KSiBO4 [P63]
functional: DD-r2SCANH
theoretical energy band gap: 9.6 eV

NiCr₂O₄ [C2/m, monoclinic]
functional: DFT (r2SCAN)
atomic volume: 10 Å3/atom
experiment: NiCr2O4 (I41/amd): volume 10.07 Å³/atom (diffraction)

Cs₂WO₄ [Fddd, orthorhombic]
functional: r2SCAN+rVV10
magnetic moment: 0.0 Bohr magnetons per atom

SrEuNBr [P2/m]
functional: DFT (r2SCAN)
ΔHf: -1.6 eV/atom

K₄MgZnSn₂ [Pmma, orthorhombic]
functional: DFT (r2SCAN)
ΔHf: -0.2 eV/atom

Ta3BN [Pnma]
functional: PBEsol, Reuss's bound at 300 K
BR (300 K, PBEsol): 292 GPa

Cu₂Mn₂OSe₂ [I4/mmm, tetragonal]
functional: DFT (r2SCAN)
ΔHf: -0.8 eV/atom

AgAsCl [P-3m1]
functional: r2SCAN+rVV10
shear modulus of elasticity: 12.6 GPa
Young's modulus: 33.1 GPa

ZrOsTe [F-43m, cubic]
functional: DFT (r2SCAN)
bulk modulus B0: 161 GPa

RbAlGe₂O₆ [P-31m, trigonal]
functional: r2SCAN+rVV10
atomic volume: 14 Å3/atom

Cs2HfF6 [P-3m1]
functional: DFT-PBEsol
theoretical density: 5.33 g/cm^3

MnCo₂RhP₂ [Pmn2₁, orthorhombic]
functional: DFT-PBE
magnetic moment: 0.7 Bohr magnetons per atom

CoIBr [I212121]
functional: r2SCAN+U+rVV10
theoretical density: 4.49 g/cm^3
energy relative to competing phases: 31 meV atom⁻¹

Pm₄Bi₂O₉ [C2/m, monoclinic]
functional: DFT (r2SCAN)
theoretical density: 8.13 g/cm^3

ErS2 [P-62m]
functional: DFT (r2SCAN)
theoretical density: 6.49 g/cm^3
energy relative to competing phases: 328 meV atom⁻¹
DOS at the Fermi level: 0.61 per eV per atom

CsCu₄Se₃ [P4/mmm, tetragonal]
functional: r2SCAN+rVV10
magnetic moment: 0.0 Bohr magnetons per atom